CaHfAs2 [R-3m], +0.5% biaxial strain in the (0001) plane | rev-vdW-DF2 | mean density of states in a window of roughly ±0.2 eV centred on E_F 0.139 states/eV per atom | E_strained − E_unstrained 0.503 meV/atom | avg. in-plane stress (+ = tension) 0.693 GPa
CdAg3 [P63/mmc], +0.75% uniaxial strain along [0001] | GGA-PBE | V/N 18.3 A^3/atom
InTe [P63/mmc] | HSE06@PBE | calculated bandgap 0.71 eV [experimental value: InTe (P63/mmc): band gap = 2.1 eV (film, 1 layer, scanning tunnelling spectroscopy)]
InZn2Zr [P4/mmm] | GGA-PBEsol (remark: without LO-TO splitting) | highest optical phonon frequency at Γ 220 cm^-1